Simulation summary

crystal; space group; system; experimental value; method; remark; result
Sn2ReTiS8; C2/m; -; -; r²SCAN+D3(BJ); -; density of states within about 0.4 eV of the Fermi level 0.475 states/eV per atom
L12 Ni3Ge; -; +0.8% [111] uniaxial strain; unstrained Ni3Ge (Cu3Au type, Pm-3m): a = 3.556 Å; r²SCAN; -; "lattice constant a 3.537 Å; density 9.332 g/cm³; mean distance to the nearest neighbour 2.493 Å; shortest distance from Ge to its first shell of neighbours 2.493 Å; longest distance from Ge to its first shell of neighbours 2.510 Å; mean transverse strain -0.206 %"
ZnGa2GeN4; Pm; on the lattice of ZnAl2GeN4; -; GGA-PBEsol; doubtful; static dielectric constant 10
NiAs-type magnesium selenide; P6_3/mmc; -; -; GGA-PBEsol; -; volume 20 Å³/atom
WPbCa2O6; C2/m; -; -; DFT-LDA; -; highest zone-centre vibration of the computed cell 798.8 cm⁻¹
Li4HCl2Br; P2/m; -; -; r²SCAN; without LO-TO splitting; highest zone-center phonon frequency 798 cm-1
rutile (titania); -; +1.8% shear deformation between [110] and [001]; "unstrained TiO2 (P42/mnm): electronic permittivity 6.34 (average over crystal directions); unstrained TiO2 (rutile, P42/mnm): refractive index 2.8 (powder, filler pigment)"; DFT-LDA; -; "mean electronic relative permittivity 8.101; long-wavelength refractive index (mean over directions) 2.846"
GeSi3C6; Cm; under 15 GPa; -; PET-OMAD-S (machine-learned potential); -; lowest optical phonon at the zone centre (negative if imaginary) 146.3 cm⁻¹
RhAsTe; Pmn21; -; -; WC; -; density of states within about 0.2 eV of the Fermi level 0.143 states/eV per atom
Sr3BaH4N4; Imm2; -; -; r²SCAN; without LO-TO splitting; highest zone-center phonon frequency 3271 cm-1
Al2Ga2Te3SSe2; P1; -; -; r²SCAN; -; mean electron effective mass 0.31 m_e
SnTiS2Se2; P3m1; -; -; rev-vdW-DF2; doubtful: the gap is so narrow that the bands may be crossed or inverted; calculated band gap 0.0 eV